Crystal & Space group & System & Method & Remark & Result & measured \\
\hline
Ba2GaAl & R3m & - & DFT (PBEsol) & - & K0 18 GPa & - \\
Sr2Zn4GaSnGe2 & Amm2, No. 38 & - & DFT (r2SCAN) & - & min. optical phonon freq. at Γ (imag. as negative) 31.73 1/cm & - \\
NiBiTe & Pmn21, No. 31 & - & PBEsol+DMFT & - & largest local d moment surviving at long times in the paramagnet 0.099 Bohr magnetons; largest instantaneous d-electron local moment 0.984 Bohr magnetons; effective mass enhancement 1.218 & - \\
fluorite-type NiSi2 & - & - & DFT (PBEsol) & - & K0 156 GPa & - \\
ordered MgS0.5Se0.25Te0.25 & Pm, No. 6 & - & hybrid DFT (HSE06) & - & calculated VBM–CBM gap 2.88 eV & - \\
Zn6SeTe5 & P3m1, No. 156 & - & DFT (PBEsol) & - & V/N 27.0 Å3/atom & - \\
Co & Pm-3n, No. 223 & - & hybrid DFT (HSE06) & - & electronic DOS in a window of about ±0.2 eV centered on the Fermi energy 0.368 states/eV per atom; spin polarization near the Fermi level -43.21 %; largest local magnetic moment (spin contribution) 2.219 Bohr magnetons & Co (P63/mmc): ordered moment = 1.72 μB (for Co, 0 K, neutron diffraction) \\
RbLiO & P4/nmm, No. 129 & - & PET-OMat-S (machine-learned potential) & - & C11 62.27 GPa; C12 9.38 GPa; C13 0.43 GPa; C33 0.69 GPa; C44 0.20 GPa & - \\
VCr2W3Pt6 & C2/m, No. 12 & - & PET-OMat-S (machine-learned potential) & - & K0 216 GPa & - \\
TiNiPd2 & F222 & - & DFT (r2SCAN) & - & V/N 13.8 Å3/atom & - \\
B3 MgS & - & - & hybrid DFT (HSE06) & without LO-TO splitting & highest-frequency Γ mode without LO–TO splitting 334 1/cm & MgS (Fm-3m): highest zone-centre phonon = 240 cm⁻¹ (infrared spectroscopy) \\
CdLa3Y2 & P4/mmm, No. 123 & - & DFT (PBEsol) & - & min. optical phonon freq. at Γ (imag. as negative) 45.53 1/cm & - \\
MoSTe & Cm & +3% uniaxial strain along [010], other dimensions held & r2SCAN+D3(BJ) & - & mean nearest-neighbor separation 2.505 angstrom; distance from molybdenum to the closest atom in its first coordination shell 2.379 angstrom; maximum distance from Mo to its first-shell neighbors 2.736 angstrom & - \\
Ba3Lu4O9 & R32, No. 155 & - & DFT-LDA & - & calculated VBM–CBM gap 3.08 eV & Ba3Lu4O9 (R3): band gap = 5.64 eV (powder, diffuse reflectance) \\
Rh3Cu2In & P4/mmm & - & DFT-LDA & doubtful: it includes the strain energy of another functional's geometry & formation enthalpy 0.01 eV/atom & - \\
LiTiPdAl & F-43m, No. 216 & - & hybrid DFT (HSE06) & - & CBM effective mass 1.54 mₑ & - \\
Ta6Cu3Ag & Amm2 & - & DFT (r2SCAN) & - & electronic DOS in a window of about ±0.2 eV centered on the Fermi energy 0.557 states/eV per atom & - \\
ordered Nb0.5Ta0.5Mo2 & Cmmm, No. 65 & - & PBEsol+DMFT & - & largest local d moment surviving at long times in the paramagnet 0.049 Bohr magnetons; largest instantaneous d-electron local moment 1.744 Bohr magnetons; effective mass enhancement 1.075 & - \\
Zr3Co2In3 & P-62m, No. 189 & - & DFT (PBEsol) & - & formation enthalpy -0.41 eV/atom & - \\
CaMnCr4Se8 & F-43m, No. 216 & - & B3PW91 & - & net magnetic moment μ 1.21 μB per atom & - \\
In2Al2PAs3 & Cm & on the lattice of Ga2Al2PAs3 & DFT (r2SCAN) & - & min. optical phonon freq. at Γ (imag. as negative) 26.45 1/cm; one-third of the trace of the high-frequency dielectric tensor 8.805; static refractive index n(0) averaged over directions 2.967 & - \\
Mg2YAg & F-43m, No. 216 & - & DFT-LDA & - & K0 63 GPa & - \\
Cr3Si-type V3Pt & - & uniaxial strain ε = +1.5% along [110] & DFT (r2SCAN) & - & mass density 10.50 g/cm^3; mean nearest-neighbor separation 2.461 angstrom; distance from vanadium to the closest atom in its first coordination shell 2.385 angstrom; maximum distance from V to its first-shell neighbors 2.966 angstrom; average transverse strain -0.465 % & - \\
BaSrAu & P2/m, No. 10 & - & SevenNet-l3i5 (machine-learned potential) & - & maximum phonon frequency at Γ (simulation cell) 109.6 1/cm; mixing energy relative to Ba2Au and Sr2Au in the P-3m1 structure 5.980 meV per atom & - \\
Ir3P3I5Cl & P31m, No. 157 & - & vdW-DF-cx & doubtful: it includes the strain energy of another functional's geometry & formation enthalpy -0.44 eV/atom & - \\
Bi2Sb4O8Te & P-1, No. 2 & - & BEEF-vdW & - & hole effective mass (harmonic mean over directions) 1.048 mₑ & - \\
ordered CuIn0.5Ga0.5SeS & Fmm2, No. 42 & - & B3LYP & - & calculated smallest direct gap 1.385 eV & CuIn0.5Ga0.5SeS (alloy, I-42d): band gap = 1.56 eV (nanostructure, 295 K, optical absorption) \\
ordered Ta0.5Nb0.5WMo4 & P-1, No. 2 & ε_biax = +2.4% in the (100) plane, all other strains zero & r2SCAN+SOC & - & electronic DOS in a window of about ±0.4 eV centered on the Fermi energy 0.479 states/eV per atom & - \\
Pb & Fm-3m & - & WC & - & electronic DOS in a window of about ±0.4 eV centered on the Fermi energy 0.484 states/eV per atom & - \\
Fr5CuO2Te & P4/mmm & - & DFT (PBEsol) & - & V/N 38.3 Å3/atom & - \\
B3As2Sb & I-4m2, No. 119 & [001]–[110] shear strain: +2.25% & WC & - & calculated VBM–CBM gap 0.73 eV & - \\
ordered In0.5Ga0.5S0.25Se0.75 & Pm, No. 6 & ε_biax = -3% in the (001) plane, all other strains zero & r2SCAN+D3(BJ) & - & mean nearest-neighbor separation 2.428 angstrom; distance from sulfur to the closest atom in its first coordination shell 2.332 angstrom; maximum distance from S to its first-shell neighbors 2.536 angstrom & - \\